C<sub>6</sub>H<sub>5</sub>BrN<sub>2</sub> (#2) / rVV10 / volume 12 Å³/atom
I<sub>2</sub>PdTe (#11) / r2SCAN+D3(BJ) (remark: doubtful: this method may have relaxed the cell to another structure than the given one) / volume 31 Å³/atom
Al<sub>4</sub>AsPSb<sub>2</sub> (#38), at 1 GPa / MACE-MPA-0 (machine-learned potential) / volume 25 Å³/atom
C<sub>5</sub>CuN<sub>6</sub>ORu (#107) / DFT (r2SCAN) / volume 21 Å³/atom
Ga<sub>4</sub>S<sub>7</sub>Sn (#7), -2% biaxial strain in the (001) plane / MACE-MPA-0 (machine-learned potential) / volume 24 Å³/atom [experiment: unstrained Ga4S7Sn (Pc): volume = 22.91 Å³/atom (293 K, diffraction)]
HfZr3S3Se5 (Cm), at 4 GPa / PET-OMat-S+D3(BJ) (machine-learned potential) / volume 22 Å³/atom
Ag<sub>2</sub>HgS<sub>3</sub>SiTe (#8), +2% biaxial strain in the (010) plane / DFT (r2SCAN) / volume 25 Å³/atom
MnS<sub>2</sub> (#186), spins parallel / DFT (LDA) / volume 15 Å³/atom [experiment: MnS2 (Pa-3): volume = 18.76 Å³/atom (diffraction)]
S<sub>3</sub>Se<sub>3</sub>Ti<sub>2</sub>Zr (#8) / rev-vdW-DF2 / volume 21 Å³/atom
Ge<sub>3</sub>Mg<sub>2</sub>S<sub>6</sub>Zn (#10) / DFT-PBEsol / volume 18 Å³/atom
Ag<sub>2</sub>Ca<sub>2</sub>F<sub>2</sub>STe (#99) / rev-vdW-DF2 / volume 19 Å³/atom
AgCoLa<sub>2</sub> (#123) / PET-OMat-S (machine-learned potential) / volume 25 Å³/atom